| compound | space group | system | method | cell volume per atom [Å³ per atom] | measured |
|---|---|---|---|---|---|
| ZrTiMo4N6 | P-3m1, no. 164 | (0001) biaxial strain, ε = +0.75% | DFT-PBEsol | 10 | - |
| InGaSe2 | P4/mmm | - | SCAN | 23 | - |
| LiTaO3 | R-3c | - | r2SCAN+D3(BJ) | 11 | LiTaO3 (R3c): volume 10.56 Å³/atom (diffraction) |
| Sr2HfRuO6 | C2/m, no. 12 | - | DFT-PBEsol | 13 | - |
| InAlN2 | P3m1, no. 156 | - | DFT-PBE | 13 | - |
| Ta2TiAl9 | Fmmm | - | DFT-PBEsol | 16 | - |
| Nb | - | - | DFT (LDA) | 17 | volume 17.98 Å³/atom (diffraction) |
| γ-CuBr | - | - | DFT-PBEsol | 22 | volume 23.09 Å³/atom (diffraction) |
| TaNb2VO10 | Pm | +1.2% uniaxial strain along [010] | DFT-PBE | 14 | - |
| Ga4SnO8 | C2/m | +4.5% biaxial strain in the (100) plane | GFN1-xTB (tight binding) | 12 | - |
| SiPdGe | P4/nmm | - | PET-OMAD-S (machine-learned potential) | 16 | - |
| TiFe15Al4 | P4/mmm | - | DFT-PBE | 12 | - |
| Hg2SSe | P3m1, no. 156 | under uniaxial strain of +2% in the [0001] direction | DFT-PBEsol | 27 | - |
| Ta3VO10 | Pmm2, no. 25 | - | PET-MAD-S 1.6 (machine-learned potential) | 12 | - |
| In2PSb | R3m, no. 160 | - | DFT-PBE | 32 | - |
| CuPt-type InGaAs2 | - | - | PET-OMAD-S (machine-learned potential) | 26 | - |
| NiSi3P4 | I-42m, no. 121 | - | DFT (LDA) | 17 | volume 17.22 Å³/atom (diffraction) |
| C36 NbCo2 | P63/mmc, no. 194 | under uniaxial strain of +2.4% in the [1-100] direction | MACE-MPA-0 (machine-learned potential) | 13 | unstrained NbCo2 (Fd-3m): volume 12.95 Å³/atom (diffraction) |
| WMo | Cmme, no. 67 | external pressure of 3 GPa | DFT-PBEsol | 15 | - |
| SiSn | P63mc, no. 186 | - | DFT-PBE | 28 | - |
| TiNb | Pm-3m, no. 221 | - | PET-MAD-S 1.6 (machine-learned potential) | 17 | - |
| Cd5S2Se2Te | I-4m2, no. 119 | external pressure of 1 GPa | PET-MAD-S 1.6 (machine-learned potential) | 28 | - |
| Fe2Pt3Ni3 | P4mm, no. 99 | - | EAM (force field) | 12 | - |
| Nb3WO8 | P2/m, no. 10 | (001) biaxial strain, ε = -1% | DFT-PBE | 12 | - |
| InP | - | - | SCAN | 25 | volume 25.41 Å³/atom (diffraction) |
| In2Ga2AlSb5 | F222 | - | DFT-r2SCAN | 31 | - |
| ZrTiO4 | Pmma, no. 51 | (001) biaxial strain, ε = -3% | PET-MAD-S 1.6 (machine-learned potential) | 13 | - |
| BeCo | Pm-3m | - | DFT-PBE | 9 | volume 8.85 Å³/atom (diffraction) |
| monoclinic RhBi2 | - | (001) biaxial strain, ε = +1.5% | DFT-r2SCAN | 25 | unstrained RhBi2 (P21/c): volume 24.14 Å³/atom (diffraction) |
| W2MoO9 | Cmmm, no. 65 | external pressure of 5 GPa | PET-OMAD-S (machine-learned potential) | 15 | - |
| MnO2 | P42nm, no. 102 | (001) biaxial strain, ε = -1.5% | PET-OMat-S (machine-learned potential) | 10 | unstrained MnO2 (P42/mnm): volume 9.25 Å³/atom (diffraction) |
| CuIn3As2Se2 | P-4m2 | - | DFT-r2SCAN | 27 | - |